Simulation summary

Crystal	Symmetry	Case	Functional	Result	experiment
Cu1 Ge1 O5 Si1	P2$_{1}$/c, monoclinic	-	r²SCAN+U+rVV10	density 4.08 g/cm³; energy above competing phases 74 meV/atom	-
anilite (Cu$_{7}$S$_{4}$)	-	-	r²SCAN+rVV10	volume 15.0 Å³ per atom	volume = 15.48 Å³/atom (diffraction)
Ag1 Ga2 Zr7	P4/mmm, tetragonal	-	DFT (PBEsol)	energy of formation -0.33 eV per atom	-
Co1 Hf2 Re1	Fm$\bar{3}$m, cubic	(331) facet	r2SCAN meta-GGA	surface energy 2.69 J/m²	-
Ge1 Mn1 Y1	P4/nmm, tetragonal	-	r2SCAN meta-GGA	net moment 0.00 μB per atom	-
As2 H7 Si2	P$\bar{1}$, triclinic	-	DD-RSH-CAM with spin-orbit coupling	theoretical band gap 4.21 eV	-
Pb2TiS4	Pbam	-	r²SCAN+rVV10	energy of formation -0.98 eV per atom	-
Al1 Mn1 Pt1	P6$_{3}$/mmc, hexagonal	-	r2SCAN meta-GGA	shear modulus 56 GPa; Young's modulus 150 GPa	-
Li4 O12 Ti5	C2/c, monoclinic	elements: metals	HSE06 hybrid DFT	energy of the cheapest swap of two unlike atoms -0.19 eV	-
Ca2 Sb6 Th3 Y1	C2/c, monoclinic	-	r2SCAN meta-GGA	density 6.86 g/cm³; energy above competing phases 2 meV/atom; cohesive energy 4.69 eV/atom; states at Fermi level 0.24 per eV per atom	-
Al1 Ca1 Li1 Mg2 N4 Sr1	C2/m, monoclinic	(201) facet	r2SCAN meta-GGA	surface energy 0.86 J/m²	-
Ga1 In3 S2 Se4	I4$_{1}$/amd, tetragonal	-	HSE06 hybrid DFT	theoretical least direct gap 1.38 eV	-
Ac1 Mg4 N12 Na1 Zn12	P1, triclinic	-	r²SCANh	energy of formation -0.30 eV per atom	-
Al16 Cu1 Li15 O32	P2, monoclinic	-	HSE06 hybrid DFT	energy of formation -2.79 eV per atom	-
Ir3 Pd13 Sb16	P$\bar{3}$m1, trigonal	(10$\bar{1}$0) facet	RPBE	adsorption energy of H by RPBE -0.26 eV; adsorption energy of S by RPBE -0.25 eV; adsorption energy of H less that of S by RPBE -0.01 eV	-
Ni37 O40 Os2	P$\bar{1}$, triclinic	(001) facet	the study of adsorption in HSE06 (starting from r²SCAN's structures)	adsorption energy of CO by HSE06 -3.29 eV	-
C9 N10 Ta17	C2/m, monoclinic	-	r2SCAN meta-GGA	shear modulus 198 GPa; Young's modulus 490 GPa	-
La12 O36 Pu1 W5	P$\bar{1}$, triclinic	-	r2SCAN meta-GGA	net moment 0.04 μB per atom	-
Mg(OH)F	Pnma	-	r2SCAN meta-GGA	energy of formation -2.62 eV per atom	-
Na2PaI6	Pnnm	-	r²SCAN+rVV10	volume 40.4 Å³ per atom	-
Mo2N	C2/m	-	r2SCAN meta-GGA	volume 12.0 Å³ per atom	Mo2N (I41/amd): volume = 11.76 Å³/atom (diffraction)
Na1 S2 Sb1	R3, rhombohedral	-	r2SCAN meta-GGA	density 3.12 g/cm³; energy above competing phases 94 meV/atom; cohesive energy 3.10 eV/atom	Na1 S2 Sb1 (β, NaCl type, high-temperature modification, Fm-3m): density = 3.54 g/cm³ (directly measured, not X-ray density)
Ir1 Zr1	Cmcm, orthorhombic	(110) facet	r2SCAN meta-GGA	work function 4.13 eV	-
Si1 W2	P4/nmm, tetragonal	-	r2SCAN meta-GGA	density 14.93 g/cm³; energy above competing phases 10 meV/atom; cohesive energy 7.02 eV/atom; states at Fermi level 0.23 per eV per atom	-